First-principles data

Within revPBE0, C₁₃H₁₂Cl₂N₂OZn (P-1, No. 2) (at a pressure of 2 GPa) is found to have a calculated minimum direct band gap of 3.746 eV.

GeSe₂ (Fdd2, No. 43) (+3.6% shear deformation between [100] and [010]) was studied in WC, where its calculated minimum direct band gap equals 1.584 eV. Measurements on unstrained GeSe2 (P21/c) find a band gap of 2.5 eV (crystalline).

Within HSEsol, CsSrBi (P4/nmm, No. 129) (at a pressure of 1 GPa) is found to have a calculated minimum direct band gap of 1.437 eV and a median of the energy distribution of optical transitions of 3.620 eV.

LuOI (P4/nmm, No. 129) was studied in HSE06+D3(BJ), where its calculated minimum direct band gap equals 4.479 eV.

MgIn₂Se₄ (Fd-3m, No. 227) was studied in rev-vdW-DF2, where its calculated minimum direct band gap equals 0.702 eV.

cotunnite (PbCl2) (Pnma) (+2.25% shear strain between [010] and [100]) was studied in HSE06, where its calculated minimum direct band gap equals 5.045 eV and its direction-averaged hole mass m_h (harmonic mean) equals 1.686 m_0. In experiments on unstrained PbCl2 (orthorhombic, Pnma), the band gap is 4.86 eV (5 K, from n=1 and n=2 excitons, assumed hydrogenic, exciton series).

lithium niobite (LiNbO₂) (uniaxial strain ε = -2.4% along [11-20]) was studied in HSE06, where its calculated minimum direct band gap equals 2.300 eV, its direction-averaged hole mass m_h (harmonic mean) equals 0.659 m_0, its elastic strain energy equals 8.014 meV atom⁻¹ and its σ (uniaxial, tension positive) equals -11.13 GPa.

Within DSH, Li2TeCl6 (P-31m) is found to have a calculated minimum direct band gap of 4.509 eV.

Within r²SCAN, MgTe (Fm-3m, No. 225) is found to have a calculated minimum direct band gap of 2.831 eV. As measured, MgTe (F-43m) has a band gap of 3.5 eV (quoted in the Experimental column of Table 1).

Within DD-RSH-CAM, C₁₄H₁₂N₂O₄ (P-1, No. 2) (biaxially strained by -0.8% in the (001) plane) is found to have a calculated minimum direct band gap of 5.829 eV.

Rb₂K₂AgAuP₂ (Pm, No. 6) (biaxially strained by +0.75% in the (010) plane) was studied in HSE06, where its calculated minimum direct band gap equals 1.729 eV, its elastic strain energy equals 0.416 meV atom⁻¹ and its mean biaxial stress (tension positive) equals 0.315 GPa.

AuInO₂ (P6₃/mmc, No. 194) (in the unit cell of AuBiO₂) was studied in HSE06 (remark: doubtful), where its calculated minimum direct band gap equals 1.466 eV.

Within B1WC, SnS₂ (R-3m, No. 166) (uniaxial strain ε = -2.4% along [1-100]) is found to have a calculated minimum direct band gap of 2.285 eV. Experimentally, unstrained SnS2 (CdI2 type, P-3m1) has a smallest direct gap of 2.88 eV (single crystal, forbidden direct transitions, optical absorption).

C₆H₃Cl₂NO₂ (P2₁/m, No. 11) (at a pressure of 4 GPa) was studied in r²SCAN+D3(BJ), where its calculated minimum direct band gap equals 2.226 eV.

Within HSE06, Cs₃AlF₆ (I4/m, No. 87) is found to have a calculated minimum direct band gap of 8.466 eV.

SrMg₂P₂ (I4/mmm, No. 139) (in the unit cell of BaMg₂P₂) was studied in B3PW91, where its calculated minimum direct band gap equals 2.498 eV.

Within r²SCAN+rVV10, MgSnZn₂O₄ (Pmm2, No. 25) is found to have a calculated minimum direct band gap of 1.766 eV.

Within GW (G0W0 from r²SCAN), stannite Cu2ZnSiTe4 (I-42m) (+3% biaxial strain in the (110) plane, other dimensions held) is found to have a calculated minimum direct band gap of 0.735 eV. As measured, unstrained Cu2ZnSiTe4 (tetragonal, I-42m) has a band gap of 1.47 eV.

Within HSE06, PbGe₃Se₂Te₂ (Fmm2, No. 42) (in the unit cell of Sn₃PbSe₂Te₂) is found to have a calculated minimum direct band gap of 1.093 eV.

HfGeO₄ (C2/m, No. 12) (in the unit cell of TiGeO₄) was studied in GW (G0W0 from HSE06), where its calculated minimum direct band gap equals 6.904 eV and its median of the energy distribution of optical transitions equals 13.43 eV.

Within N12-SX, Na₂LiCu₃C₆ (R32, No. 155) is found to have a calculated minimum direct band gap of 2.767 eV.

K2LiP (Cmcm) was studied in HSE06, where its calculated minimum direct band gap equals 1.816 eV.

C₆H₄ClNO (P2₁, No. 4) (biaxially strained by +1% in the (100) plane) was studied in mTASK, where its calculated minimum direct band gap equals 1.492 eV.

TaMnCoAl (F-43m) was studied in HSE03, where its calculated minimum direct band gap equals 1.331 eV.

Within r²SCAN, NaMg₂AlSeS₃ (Cm, No. 8) is found to have a calculated minimum direct band gap of 3.824 eV.

ScHSSe (Cmc2₁, No. 36) (biaxially strained by +3% in the (010) plane) was studied in rev-vdW-DF2, where its calculated minimum direct band gap equals 1.346 eV.

Within HSE06+D3(BJ), C₇H₁₁NO₅ (P-1, No. 2) (uniaxial strain ε = +1% along [010]) is found to have a calculated minimum direct band gap of 3.976 eV and a σ (uniaxial, tension positive) of 0.116 GPa.

Within B3PW91, BiAsTe (Pnma, No. 62) is found to have a calculated minimum direct band gap of 1.024 eV.

pre-perovskite PbTiO3 (I4/m) was studied in HSE06, where its calculated minimum direct band gap equals 3.480 eV.

Within vdW-DF2, Bi7O5F11 (C2) is found to have a calculated minimum direct band gap of 3.968 eV. When it is measured, the band gap is 4.05 eV (UV-vis diffuse reflectance).

Within HSE12s, Hg3HfSe2Br6 (P21/c) is found to have a calculated minimum direct band gap of 3.362 eV.

S (P3₂21, No. 154) (+4.5% biaxial strain in (11-20), no Poisson relaxation) was studied in B3LYP, where its calculated minimum direct band gap equals 3.367 eV.